Calculated properties

Ti2Ge5C7 (R3m), +1.2% biaxial strain in the (0001) plane by DFT-r2SCAN → unit cell dimension a 3.299 Å, cell parameter along the c axis 55.87 Å, mass density 5.136 g/cm^3, average nearest-neighbor distance ⟨d_NN⟩ 1.996 Å, shortest bond length from C to its first coordination sphere 1.963 Å, maximum first-shell bond length around carbon 2.064 Å
Ba3MgO (Pm-3m) by DFT-r2SCAN → unit cell dimension a 5.594 Å, mass density 4.291 g/cm^3, average nearest-neighbor distance ⟨d_NN⟩ 3.029 Å
InScNa2Br6 (R3) by DFT-PBEsol → bulk modulus B 18 GPa
Ga2MgSe4 (I-42m) by DFT-PBEsol (remark: doubtful) → orientationally averaged electronic relative permittivity ε_r,∞ 7.116, directionally averaged long-wavelength refractive index 2.668
Heusler AlCu2Hf (Fm-3m) by DFT-HSE06 (remark: without LO-TO splitting) → highest phonon wavenumber at q = 0 (without LO–TO splitting) 257 1/cm
AuIrO2 (P63/mmc) by DFT-PBEsol → average volume per atom 13.0 Å3/atom
AlGaBAs3 (C2221) by DFT-r2SCAN → unit cell dimension a 5.426 Å, b-axis length 16.01 Å, cell parameter along the c axis 5.352 Å, mass density 4.746 g/cm^3, average nearest-neighbor distance ⟨d_NN⟩ 2.227 Å
BaSi2 (P4332), -1% biaxial strain in the (111) plane by DFT-HSE06 (remark: without LO-TO splitting) → highest phonon wavenumber at q = 0 (without LO–TO splitting) 382 1/cm [lab value: BaSi2 (orthorhombic, Pnma): highest zone-centre phonon = 486 cm⁻¹ (film, Raman microscopy)]